Computed values

Al₆Zr (space group Fm3̄m) by r2SCAN meta-GGA => compression modulus 91 GPa
SnMgNa₂Cl₆ (space group R3) by PET-OMat-S (machine-learned potential) => compression modulus 28 GPa
TiTaFeCo (space group F-43m) by r2SCAN meta-GGA => compression modulus 185 GPa
RhYLiSb (space group F4̄3m) by SevenNet-0 (machine-learned potential) => compression modulus 111 GPa
Lu4NO3 (space group Pm-3m), on the lattice of Sc4NO3 by GAM => compression modulus 312 GPa
AlMnSc (space group Imma) by MACE-MPA-0 (machine-learned potential) => compression modulus 86 GPa
Sc₆Mg₂N (space group Fm3̄m) by DFT (PBEsol) => compression modulus 65 GPa
Mo₆Ta (space group I4/mmm) by EAM (force field) => compression modulus 252 GPa
InSc₄SeS₂ (space group P2/m) by SevenNet-l3i5 (machine-learned potential) => compression modulus 89 GPa
W2Ru2Cu3Ni (space group Cm) by DFT (PBEsol) => compression modulus 258 GPa
In₂Bi₂La₂O (space group I4/mmm) by DFT (PBEsol) => compression modulus 47 GPa
Ca4LiSn2 (space group R-3m) by PET-OMat-S (machine-learned potential) => compression modulus 31 GPa
TaLiO₂ (space group P6₃/mmc) by MACE-MPA-0 (machine-learned potential) => compression modulus 172 GPa
Ga₂Mn₃Si (space group Cmmm), fixed Mn₃Al₂Si cell by DFT (PBEsol) => compression modulus 169 GPa
ruthenium monoboride (RuB) (space group Immm) by DFT (PBEsol) => compression modulus 312 GPa; vs experimental value: RuB (P-6m2): bulk modulus 261 GPa (powder)
PbPt₁₀Ge (space group Pmmm), fixed Pt₁₀SnPb cell by r2SCAN meta-GGA => compression modulus 195 GPa